formula  symmetry  case  lab value  functional  remark  result
Fe3O4  F-43m, No. 216  -  volume 10.56 Å³/atom (diffraction)  DFT (PBE)  -  V/N 10.8 Å³/atom
Pd2SSeTe2  Pm, No. 6  -  -  PW91  -  density of electronic states g(E) within roughly 0.2 eV on either side of the Fermi level 0.421 states/eV per atom
IrSn2  Fm-3m  at 4 GPa  IrSn2 (cF12, Fm-3m) at ambient pressure: a = 6.34 Å  DFT (PBEsol)  -  cell parameter a 6.278 Å; crystal density 11.54 g cm⁻³; average distance from each atom to its closest neighbor 2.718 Å; shortest bond length from Sn to its first coordination sphere 2.718 Å; longest Sn–neighbour distance in the first coordination sphere 2.718 Å; volumetric strain -2.802 %
hexagonal FeGe  P6/mmm, No. 191  shear strain of +3.6% between the [0001] and [1-100] directions  unstrained FeGe (cubic B20, P213): saturation moment per atom 0.5 μB  WC  -  magnetization M 0.64 μ_B/atom
InPbS  R-3m, No. 166  at 1 GPa  -  rev-vdW-DF2  -  volumetric strain -3.033 %
MnS  Cmc2_1, No. 36  constrained to the MnSe lattice  -  DFT (PBEsol)  -  average distance from each atom to its closest neighbor 2.446 Å; mean distance d_avg of the 4 nearest atoms from the S site 2.470 Å
As2Ga2InN  P3m1, No. 156  -  -  PET-OMAD-S (machine-learned potential)  -  lowest optical phonon frequency at Γ (imaginary shown as negative) 39.13 1/cm
In2Te4Zn  Fd-3m, No. 227  -  -  SevenNet-l3i5 (machine-learned potential)  -  V/N 32.4 Å³/atom
CGe2Pb  R3m, No. 160  -  -  DFT (r2SCAN)  -  density of electronic states g(E) within roughly 0.2 eV on either side of the Fermi level 0.085 states/eV per atom
γ-N4Si3  Fd-3m, No. 227  at 15 GPa  N4Si3 (cubic spinel, Fd-3m) at ambient pressure: band gap 4.8 eV (powder, soft X-ray absorption and emission spectroscopy)  HSE06@PBE  -  calculated E_gap 4.95 eV
Al4Ni3Pt  P4/mmm, No. 123  ε_biax = +0.8% in the (001) plane  -  DFT (PBE)  doubtful  E_strain 0.601 meV atom⁻¹
C5Ta4Zr  R-3m, No. 166  ε_biax = +1.5% in the (0001) plane  -  DFT (PBEsol)  -  calculated E_gap 0.00 eV
Ge3Si4Sn3  Imm2, No. 44  uniaxial strain ∥ [010]: +1.5%  -  r2SCAN+rVV10  -  density of electronic states g(E) within roughly 0.2 eV on either side of the Fermi level 0.081 states/eV per atom
NiAl2  P-3m1  +0.5% biaxial strain in the (0001) plane  -  SevenNet-0 (machine-learned potential)  -  lowest optical phonon frequency at Γ (imaginary shown as negative) 172.4 1/cm
Al2PAs  R3m  +1% biaxial strain in the (0001) plane, other dimensions held  -  PBE0@PBE  -  calculated minimum direct energy gap 3.548 eV
B2CrFe4Si  I4/mcm, No. 140  at 2.5 GPa  -  DFT (PBEsol)  -  cell parameter a 5.503 Å; unit cell dimension c 9.981 Å; crystal density 7.144 g cm⁻³; average distance from each atom to its closest neighbor 2.087 Å; shortest bond length from Fe to its first coordination sphere 2.098 Å; longest Fe–neighbour distance in the first coordination sphere 2.137 Å
IrPtCu2Al8  C222  -  -  DFT (PBEsol)  -  calculated E_gap 0.00 eV
cubic PbZrO3  Pm-3m  -  -  HSE06@PBE  -  calculated E_gap 3.50 eV
AlMo  Cmmm, No. 65  uniaxial strain ∥ [100]: +3%  -  DFT (r2SCAN)  -  longest Al–neighbour distance in the first coordination sphere 3.378 Å; average lateral strain -1.066 %
S5Se3Sn4  Cm, No. 8  ε_biax = -1.6% in the (001) plane  -  DFT (PBEsol)  doubtful  hole eff. mass (directional harmonic avg.) 0.680 m_e
AlN  P6_3/mmc, No. 194  at 2 GPa  AlN (P63mc) at ambient pressure: density 3.3 g/cm³ (ceramic, AlN > 97%); AlN (graphite-like (g-AlN), P63/mmc): a = 3.08 Å (film, few-monolayer epitaxial layer on nitrided Si(111))  rev-vdW-DF2  -  cell parameter a 3.115 Å; unit cell dimension c 6.829 Å; crystal density 2.373 g cm⁻³; average distance from each atom to its closest neighbor 1.798 Å; mean distance d_avg of the 3 nearest atoms from the Al site 1.798 Å
A15 Cr3Si  -  ε_biax = -2% in the (110) plane  unstrained Cr3Si (A15, Pm-3n): density 6.53 g/cm³  DFT (r2SCAN)  -  crystal density 7.017 g cm⁻³; average distance from each atom to its closest neighbor 2.276 Å; shortest bond length from Cr to its first coordination sphere 2.192 Å; longest Cr–neighbour distance in the first coordination sphere 2.758 Å; ε_⊥ (normal to the (110) plane) 1.402 %
As2Ga5P3  Cm, No. 8  -  -  PET-OMat-S (machine-learned potential)  -  G_Hill 44.16 GPa; Young's modulus (Voigt–Reuss–Hill average) 109.0 GPa; Poisson's ratio (Voigt–Reuss–Hill average) 0.234; theoretical Vickers hardness (H_v, empirical model) 6.669 GPa; polycrystalline longitudinal elastic wave velocity v_l 5.332 km s⁻¹; transverse acoustic velocity v_T in polycrystalline form 3.144 km s⁻¹
Ag2Sc  I4/mmm, No. 139  -  -  PET-OMAD-S (machine-learned potential)  without LO-TO splitting  highest phonon wavenumber at q = 0 (without LO–TO splitting) 223 1/cm